First-principles data

According to PBE+D3(BJ), a (100)-oriented surface of MgPb in Pmma, #51 (16.0 Å thick) has a theoretical band-gap energy of 0.00 eV.

According to PET-MAD-S 1.6+D3(BJ) (machine-learned potential), ordered In$_{0.5}$Al$_{0.5}$As$_{0.5}$P$_{0.5}$ in Pmn2$_{1}$, #31 has an average volume per atom of 23.8 Å3/atom.

According to GGA-PBE, the (100) surface of Mg5CdO6 in C2/m (4.6 Å film) has an electron affinity χ of 3.78 eV.

At the GGA-PBEsol level, Sn$_{3}$PbF$_{8}$ in Pm$\bar{3}$m, #221 shows a calculated density of 6.025 g/cm³, an avg. NN distance r$_{NN}$ of 2.515 Å, a cell length a of 5.820 Å, an average distance between Pb and its 8 nearest neighbours of 2.544 Å and an average distance between Sn and its 8 nearest neighbours of 2.512 Å.

According to PBE+D4, a (110)-oriented surface of zinc-blende aluminum arsenide (8.1 Å thick) has a theoretical minimum direct band gap of 1.671 eV. Experiment gives bulk AlAs (zincblende, F-43m) a smallest direct gap of 3.03 eV (300 K, excitonic gap, high impurity content, photoluminescence).

At the HSE06@PBE level, a (100)-oriented surface of β-gallium(III) oxide (11.9 Å thick) shows an electron affinity χ of 4.44 eV. Experiment gives it an electron affinity of 4 eV (single crystal, (100) face, photoemission spectroscopy).

According to r2SCAN meta-GGA, B1 aluminum nitride (remark: doubtful: it includes the strain energy of another functional's geometry) has a formation energy of -1.52 eV atom⁻¹. Measurements on AlN (P63mc) find a formation enthalpy of -318 kJ/mol (298 K, Kubaschewski thermochemical tables).

According to DFT-LDA, a two-dimensional structure of α-tin monoselenide (layer count 1) has an IP of 4.57 eV. Experimentally, SnSe (orthorhombic (GeS-type, Pnma)) has an ionisation energy of 4.92 eV ((100) face, XPS secondary cut-off).

At the HSE06 hybrid DFT level, S substituting for As (3-fold site) in a sheet of As2Te3 (12.5% S) (remark: doubtful: a missing or small moment may come from starting with too little spin, or none) shows a vacuum work function of 5.15 eV.

According to GGA-PBE, Al$_{2}$CoRu in P4/mmm, #123 has a polycrystalline shear modulus in the Voigt-Reuss-Hill approximation of 115.8 GPa, an aggregate Young's modulus Y (VRH) of 289.0 GPa, an E$_{mix}$ (ref. AlRu and AlCo, both Pm$\bar{3}$m) of -9.057 meV/atom, a Poisson's ratio from the Hill-averaged bulk and shear moduli of 0.248, a polycrystalline P-wave velocity of 7.020 km/s and a speed of sound (shear waves, polycrystal) of 4.066 km/s.

At the GGA-PBEsol level, a Ga-for-Cd substitution in CdHg$_{2}$Te$_{3}$ in Cm, #8 (1 out of 5) shows a cell length a of 7.949 Å, a length of lattice vector b of 13.81 Å, a unit cell dimension c of 4.597 Å, a mean dopant-site bond length (CN = 4) of 2.684 Å and a ΔV/V (per-atom volumes) of -0.431 %.

According to GGA-PBE, a (111)-oriented surface of fluorite-type AuGa$_{2}$ (14.3 Å thick) has a N(E) within ~0.2 eV of E$_{F}$ of 0.397 states/eV per atom.

At the r2SCAN meta-GGA level, CoAuIn$_{2}$Al$_{2}$ in R$\bar{3}$m, #166 (remark: without LO-TO splitting) shows a top zone-centre optical mode of 344 cm-1.

At the GGA-PBE level, the (10-10) surface of TaN in P-62m (10.6 Å film) shows an avg. NN distance r$_{NN}$ of 2.029 Å, a distance between the top and bottom atomic planes of the slab of 9.027 Å and a minimum atomic pair distance r$_{min}$ of 1.925 Å.

According to WC, Ti$_{3}$Al (trititanium aluminide) in P6$_{3}$/mmc, #194 has a theoretical band-gap energy of 0.00 eV. In the lab, Ti3Al (P63/mmc) shows a band gap of 0 eV (metallic, no gap).

According to GGA-PBE, a (001)-oriented surface of Co (cobalt) in Fd$\bar{3}$m, #227 (4.3 Å thick) has a surface energy γ of 2.44 J/m2. Experiment gives Co (Fm-3m) a mean surface energy of 2.282 J/m² (high temperature, near melting point).

At the HSE06@PBE level, Sn$_{3}$Si$_{2}$GeO$_{12}$ in P2, #3 shows a theoretical band-gap energy of 4.33 eV.

According to PET-OMAD-S (machine-learned potential), epsilon-manganese metal has an average volume per atom of 10.3 Å3/atom. In the lab, Mn (I-43m) shows a volume of 12.21 Å³/atom (298 K, diffraction).

According to GGA-PBE, a (100)-oriented surface of HfNiSi$_{2}$ in Pmn2$_{1}$, #31 (3.9 Å thick) has a vacuum work function of 4.42 eV.

According to LAK, Ag in Fm-3m has a N(E) within ~0.4 eV of E$_{F}$ of 0.295 states/eV per atom.

At the GGA-PBEsol level, a neutral vacant S site (next to 1 Nb and 2 W) in a sheet of NbW$_{2}$S$_{6}$ (27-atom host supercell) shows a vacuum work function of 5.68 eV.

At the PBE+D3 level, a (11$\bar{2}$0)-oriented surface of ordered Hg$_{0.5}$Zn$_{0.5}$O in P3m1, #156 (10.0 Å thick) shows an electron affinity χ of 5.09 eV.

According to PET-OMat-S (machine-learned potential), a (110)-oriented surface of Heusler MnFe$_{2}$Si (7.8 Å thick) has a surface energy γ of 2.24 J/m2.

According to HSE06 hybrid DFT, YScAlN$_{3}$ in Pmmm, #47 has a theoretical band-gap energy of 1.59 eV.

According to r2SCAN meta-GGA, a neutral Co-on-Ni antisite (site 2 of 2) in CoNi$_{3}$Si$_{8}$ in Pmmm, #47 (pure-element reservoirs, 24-atom supercell) has an energy of formation of -0.44 eV.

At the SevenNet-0 (machine-learned potential) level, ScGa$_{3}$O$_{6}$ in R3, #146 shows a bulk modulus of 190 GPa.

At the GGA-PBE level, a (100)-oriented surface of LaCuOSe (lanthanum copper oxyselenide) in P4/nmm, #129 (4.1 Å thick) shows an IP of 3.99 eV.

According to GGA-PBEsol, Mg$_{2}$ZnO$_{3}$ in P$\bar{3}$m1, #164 has a theoretical band-gap energy of 3.06 eV.

According to GGA-PBEsol, a N-for-O substitution (next to 2 Al and 2 Y) in YAlO$_{3}$ (yttrium orthoaluminate) in R32, #155 (8.33% N substitution) has a total spin moment per cell of 1 Bohr magnetons and a largest single-site spin moment (m$_{max}$) of 0.532 Bohr magnetons.

According to GGA-PBEsol, a Ge-for-Al substitution (next to 9 Al and 5 Ru) in Ru$_{2}$Al$_{3}$ in I4/mmm, #139 (1 out of 15) has a cell length a of 3.076 Å, a unit cell dimension c of 14.22 Å, a mean dopant-site bond length (CN = 14) of 2.769 Å and a ΔV/V (per-atom volumes) of 0.042 %.

According to GGA-PBE, Cs2Na2PBr in P4mm has a cell length a of 5.178 Å and a unit cell dimension c of 8.251 Å.

At the GGA-PBEsol level, a (010)-oriented surface of Ta$_{2}$NbN$_{3}$ in Amm2, #38 (7.3 Å thick) shows a theoretical band-gap energy of 0.00 eV.